Calculated properties

Compound	Symmetry	System	Functional	Volume [Å³/atom]	experiment
NaS4I	I41/amd	-	MACE-MPA-0 (machine-learned potential)	29	-
AlB2-type MgB2	P6/mmm	-	PBE	10	volume 9.68 Å³/atom (diffraction)
CdO	Fm-3m	at 6 GPa	PBEsol	13	CdO (Fm-3m) at ambient pressure: volume 12.95 Å³/atom (diffraction)
K3NaMg4Sb4	I4mm	-	PET-OMAD-S (machine-learned potential)	30	-
3C-GaP	-	(001) biaxial strain, ε = +0.75%	PBE+rVV10L	21	unstrained GaP (F-43m): volume 20.24 Å³/atom (diffraction)
NbSiAs	P4/nmm	-	r²SCAN	16	volume 16.04 Å³/atom (diffraction)
Al4As3P	P-43m	-	PET-OMat-S+D3(BJ) (machine-learned potential)	22	-
LiAu5	F-43m	-	PET-OMat-S (machine-learned potential)	19	-